DFT results

Task: estimate the HSE06 with spin-orbit coupling where it matters result for Tl2SnAs2Se6 [P-3].
Answer: average electron effective mass 0.36 m₀

Q: What does r2SCAN meta-GGA give for Na₄P₂S₆ [C2/m, No. 12]?
A: The average electron effective mass is 0.67 m₀.

Q: What does r2SCAN+rVV10, without spin-orbit coupling, over all directions give for 2H-CdI₂?
A: The average electron effective mass is 0.53 m₀.

Task: estimate the HSE06 with spin-orbit coupling where it matters, over all directions result for GdHI2 [P63/mmc] (remark: without spin-orbit coupling).
Answer: average electron effective mass 0.93 m₀

Task: estimate the r2SCAN, without spin-orbit coupling, over all directions result for TiSb12O20 [I23].
Answer: average electron effective mass 1.00 m₀

Q: What does r2SCAN, without spin-orbit coupling, over all directions give for bixbyite In2O3 [Ia-3]?
A: The average electron effective mass is 0.21 m₀.
As measured, In2O3 (Ia-3) has an electron mass of 0.3 m_e (density-of-states).

Q: What does HSE06 with spin-orbit coupling where it matters, over all directions give for Sr₂La₂MgTi₃O₁₂ [P1, No. 1] (carriers: electrons)?
A: The average electron effective mass is 0.89 m₀.

Task: estimate the r2SCAN meta-GGA result for ZrNbO₄F [P222₁, No. 17].
Answer: average electron effective mass 1.78 m₀

Q: What does r2SCAN+rVV10, without spin-orbit coupling, over all directions give for Mg₂CdO₃ [Immm, No. 71]?
A: The average electron effective mass is 0.30 m₀.

Q: What does r2SCAN, without spin-orbit coupling, over all directions give for zinc-blende MgSe?
A: The average electron effective mass is 0.22 m₀.

Q: What does r2SCAN, without spin-orbit coupling, over all directions give for wurtzite CdS [P6₃mc, No. 186]?
A: The average electron effective mass is 0.17 m₀.
Experimentally, it has an electron mass of 0.21 m_e (average weighted mass).

Q: What does r2SCAN meta-GGA give for TlBr₂ [Pnna, No. 52]?
A: The average electron effective mass is 1.01 m₀.

Task: estimate the HSE06 with spin-orbit coupling where it matters result for AgFeCl5 [C2/c] (remark: without spin-orbit coupling).
Answer: average electron effective mass 0.88 m₀

Q: What does HSE06 with spin-orbit coupling where it matters, over all directions give for V3MoO6 [R3] (remark: without spin-orbit coupling)?
A: The average electron effective mass is 3.51 m₀.

Task: estimate the HSE06 with spin-orbit coupling where it matters, over all directions result for AlSb [F-43m] (carriers: electrons).
Answer: average electron effective mass 0.35 m₀
In the lab, it shows an electron mass of 0.3 m_e (optical).

Q: What does r2SCAN meta-GGA give for Zn3BeO4 [I-42m]?
A: The average electron effective mass is 0.29 m₀.

Q: What does r2SCAN meta-GGA give for ZnTe [F4̄3m, No. 216]?
A: The average electron effective mass is 0.12 m₀.
In the lab, it shows an electron mass of 0.12 m_e (cubic (Td), single crystal).

Q: What does HSE06 with spin-orbit coupling where it matters give for Sb₂Se₂S [R3̄m, No. 166] (carriers: electrons)?
A: The average electron effective mass is 0.17 m₀.

Q: What does r2SCAN+rVV10, without spin-orbit coupling, over all directions give for HfSn₂O₄ [P4₂/mbc, No. 135]?
A: The average electron effective mass is 0.48 m₀.

Task: estimate the HSE06 with spin-orbit coupling where it matters, over all directions result for AgGa3As2Se2 [P-4m2].
Answer: average electron effective mass 0.09 m₀

Q: What does HSE06 with spin-orbit coupling where it matters, over all directions give for wurtzite-derived MgGeN₂?
A: The average electron effective mass is 0.27 m₀.

Q: What does HSE06 with spin-orbit coupling where it matters, over all directions give for CuGaGeS₄ [I4̄, No. 82]?
A: The average electron effective mass is 0.36 m₀.

Q: What does HSE06 with spin-orbit coupling where it matters, over all directions give for CaCdO₂ [P4/mmm, No. 123] (carriers: electrons)?
A: The average electron effective mass is 0.23 m₀.

Q: What does HSE06 with spin-orbit coupling where it matters, over all directions give for defect chalcopyrite ZnGa₂Te₄?
A: The average electron effective mass is 0.42 m₀.

Q: What does r2SCAN+rVV10, without spin-orbit coupling, over all directions give for luzonite-type In₃GaAs₄ [P4̄3m, No. 215]?
A: The average electron effective mass is 0.03 m₀.
In the lab, In3GaAs4 (alloy, F-43m) shows an electron mass of 0.039 m_e (30 nm, 4.2 K, far-infrared cyclotron resonance).

Task: estimate the HSE06 with spin-orbit coupling where it matters, over all directions result for olivine-type Mg₂SnS₄.
Answer: average electron effective mass 0.47 m₀

Q: What does r2SCAN, without spin-orbit coupling, over all directions give for Bi12TiO20 [I23]?
A: The average electron effective mass is 0.72 m₀.

Task: estimate the r2SCAN meta-GGA result for GaAlO₃ [Pna2₁, No. 33].
Answer: average electron effective mass 0.34 m₀

Task: estimate the r2SCAN+rVV10, without spin-orbit coupling, over all directions result for In₇Te₁₀ [R32, No. 155].
Answer: average electron effective mass 0.89 m₀

Q: What does r2SCAN+rVV10, without spin-orbit coupling, over all directions give for Bi₂TiO₅ [Cmc2₁, No. 36]?
A: The average electron effective mass is 0.65 m₀.

Task: estimate the HSE06 with spin-orbit coupling where it matters, over all directions result for 2H-WTe₂ [P6₃/mmc, No. 194].
Answer: average electron effective mass 0.45 m₀

Q: What does r2SCAN+rVV10 give for In₂SnTe [I4̄2d, No. 122]?
A: The average electron effective mass is 0.02 m₀.